DFT results

DFT-r2SCAN predicts that CuNi(TeO3)2 in P21/c has an E_f of -0.99 eV/atom. DFT-r2SCAN gives V(OH)F in Cc a mean atomic volume of 10.0 Å³ per atom. DFT-PBE predicts that LaCoO2 in R-3m, rhombohedral has a magnetic moment of 0.00 μB per atom. DFT-HSE06 predicts that antiperovskite Sr3SbN in Pm-3m, cubic has a mean atomic volume of 27.8 Å³ per atom. DD-r²SCANH with spin-orbit coupling gives Al3SbSe4 in C2/m an Eg^dir − Eg (DD-r2SCANH) of 0.59 eV. the RPA on formation and cohesion (on PBE's orbitals) gives YZrN2 in R-3m, rhombohedral an E_f (RPA) of -1.87 eV/atom and a RPA atomization energy per atom of 6.76 eV/atom. DFT-r2SCAN gives Fe6BeB2 in I4/mcm, tetragonal an E_f of -0.20 eV/atom. RPBE gives barium lutetium tantalate in Fm-3m, cubic (compare: mixture) an electronic band gap from the Hammer–Hansen–Nørskov (RPBE) functional of 3.53 eV. DFT-r2SCAN gives Ba3Lu2O6 in R-3c, rhombohedral an E_f of -3.28 eV/atom. DFT-r2SCAN gives Rb3CuC4 in R-3m a computed band-gap energy of 3.05 eV. time-dependent r²SCAN gives Be3P2 in I41/acd an energy of the dominant peak in the electron energy-loss spectrum from time-dependent DFT of 19.2 eV. DFT-r2SCAN predicts that Cs2NiO3 in C2/m, monoclinic has an E_f of -1.17 eV/atom. r²SCAN+rVV10 gives Tl2PoSe4 in Pmc21 a density ρ of 7.40 g cm⁻³, an energy relative to the most stable decomposition products of 21 meV per atom and an E_coh of 2.81 eV/atom. DFT-r2SCAN gives TaON in I41md an E_f of -2.11 eV/atom. DFT-r2SCAN predicts that La5Pb3I in P6_3/mcm, hexagonal has an E_f of -0.96 eV/atom. derived from a Pourbaix diagram (r²SCAN+U, with tabulated energies of ions and oxides) predicts that cobalt metastannate in R-3, rhombohedral has a maximum aqueous decomposition free energy per cobalt atom between 1.23 and 1.8 V at pH 0 of 1.28 eV. DFT-HSE06 predicts that TlGeBr3 in Pnma has a computed band-gap energy of 1.53 eV. a learned potential, harmonic, on a structure that the potential relaxed and DFT didn't predicts that Er3Ni2Al2Si2 in Amm2, orthorhombic has a frequency of the softest zone-centre optic mode with a machine-learning interatomic potential (negative when imaginary) of 93 cm^-1, an ω_max(Γ) (MLIP, no LO-TO splitting) of 363 cm^-1, a phonon ω_min over cell-doubling q (ML potential, < 0 if imaginary) of 50 cm^-1, a frequency of the most unstable phonon mode with a machine-learned interatomic potential (negative, or 0 if all modes are stable) of 0 cm^-1, a highest phonon frequency from a machine-learned interatomic potential of 369 cm^-1 and an average vibrational frequency calculated with a machine-learned force field of 195 cm^-1. DFT-r2SCAN predicts that ordered CoGa0.5Al0.5 in Fm-3m, cubic has a largest site-resolved magnetic moment of 0.69 μB, a spontaneous magnetization of 0.00 T, an abs((N_↑ − N_↓)/(N_↑ + N_↓)) at EF of 0.0 % and a lowest energy among non-FM spin configurations, referenced to FM of -33 meV per magnetic atom. DFT-PBEsol gives VMn4P4 in I4/m a magnetic moment of 0.00 μB per atom. r²SCAN+rVV10 predicts that MgZrNiZn in F-43m, cubic has a mean atomic volume of 15.9 Å³ per atom. DFT-r2SCAN gives barium metasilicate in P2_12_12_1, orthorhombic a shear modulus μ of 31.4 GPa and a Young's modulus of 80 GPa. DFT-r2SCAN gives Rb5AgO2(CO3) in Pmm2, orthorhombic a mean atomic volume of 24.5 Å³ per atom. DFT-HSE06 gives K3Au3As2 in R-3m, rhombohedral a computed band-gap energy of 1.39 eV. DFT-r2SCAN gives K2Be5H12 in P1, triclinic (NM calculation) a computed band-gap energy of 5.35 eV. DFT-r2SCAN gives SrPb in Cmcm, orthorhombic a magnetic moment of 0.00 μB per atom. DFT-r2SCAN predicts that chromium diboride in P6_3/mmc, hexagonal (NM calculation) has an E_f of -0.18 eV/atom. When CrB2 (hexagonal, P6/mmm) is measured, the formation enthalpy is -30 kcal/mol. r²SCAN0 predicts that cubic cesium strontium chloride in Pm-3m, cubic has a mean atomic volume of 36.3 Å³ per atom. r²SCAN+rVV10 predicts that Cs4BaCl6 in R-3c has an E_f of -2.48 eV/atom. DFT-r2SCAN predicts that Au3Mo3Se7I7 in R3, rhombohedral has a mean atomic volume of 41.2 Å³ per atom. DFT-PBE gives Pd8PtSe in Cmmm, orthorhombic a largest site-resolved magnetic moment of 0.29 μB, a spontaneous magnetization of 0.06 T, an abs((N_↑ − N_↓)/(N_↑ + N_↓)) at EF of 16 % and a lowest energy among non-FM spin configurations, referenced to FM of 0.0 meV per magnetic atom. DFT-PBE gives hexagonal antiperovskite Ba3SbN in P6_3/mmc, hexagonal a computed Eg (direct) of 0.84 eV.